Simulation summary

At the revPBE+D3 level, KF (Fm-3m) (remark: without LO-TO splitting) shows a highest phonon wavenumber at q = 0 (without LO–TO splitting) of 174 1/cm. Experimentally, it has a highest zone-centre phonon of 185.8 cm⁻¹.
At the BEEF-vdW level, rhombohedral BiFeO3 shows a formation enthalpy of -1.26 eV per atom.
At the r2SCAN-L level, beta-AgI shows a mean atomic volume of 36.1 Å^3/atom. As measured, AgI (P63mc) has a volume of 34.03 Å³/atom (diffraction).
At the BLYP level, AuCu3-type YPt3 shows a cell parameter a of 4.207 angstrom. As measured, it has a = 4.075 Å (ordered Cu3Au type).